NiGa2S4, neutral Ga vacancy in a sheet, 28-atom cell | PBE (remark: doubtful) | WF: 6.17 eV
NiAs-type FeTe (10-10) surface, 7.1 Å film | PBE | WF: 4.50 eV [measured: FeTe (P4/nmm): work function 4.43 eV (film, 10 layers, (001) face, UPS)]